- LiMgFeCr2VO8 (C2/m), (001) surface: r²SCAN adsorption energy of O by r2SCAN 0.72 eV, adsorption energy of CO by r2SCAN -1.58 eV, adsorption energy of O less that of CO by r2SCAN 2.30 eV
- pyrochlore Cd$_{2}$O$_{7}$Ta$_{2}$, (110) surface plane: r2SCAN+U surface energy 1.27 J/m²
- Rh$_{6}$SnU (P4/mmm), (112) surface plane: r²SCAN surface energy 1.78 J/m²
- Ba$_{2}$N (R3m): r2SCAN+rVV10 calculated band gap 0.00 eV [experiment: Ba2N (R-3m): band gap = 0 eV (metallic, no gap)]
- Ga$_{2}$S$_{2}$Sc$_{4}$Si$_{2}$SrY (Cmcm): r²SCAN volume 21.3 Å³ per atom
- Mg2TiO4 (P4122): DD-r2SCANH calculated band gap 6.45 eV
- Ac$_{2}$GaN$_{3}$ (C2/c): r2SCAN+rVV10 volume 16.8 Å³ per atom
- AgCu3O4 (Pmmm), (201) surface: r²SCAN surface energy 0.56 J/m²
- InLa$_{3}$S$_{7}$Zn (P6$_{3}$): r2SCAN+rVV10 density 4.77 g/cm³, energy above competing phases 28 meV/atom, cohesive energy 5.11 eV/atom
- CoGaAl2O6 (Cm): r²SCAN net moment 0.00 μB per atom
- Sc4Ge2C (I4/mmm), (001) surface: r²SCAN adsorption energy of whole NH3 in r2SCAN -1.07 eV
- Ir$_{13}$Ni$_{3}$ (Amm2): r²SCAN net moment 0.00 μB per atom
- Cu2CdGeO4 (C2/c): r²SCAN density 6.40 g/cm³, energy above competing phases 51 meV/atom, cohesive energy 4.18 eV/atom
- CuBSe2 (P-4m2), (112) surface: r2SCAN+rVV10 ionization potential 4.97 eV
- Se$_{4}$Tl$_{2}$Zn$_{3}$ (P-4m2): r2SCAN+rVV10 volume 24.8 Å³ per atom
- ClMoSe (F-43m): r2SCAN+rVV10 volume 20.5 Å³ per atom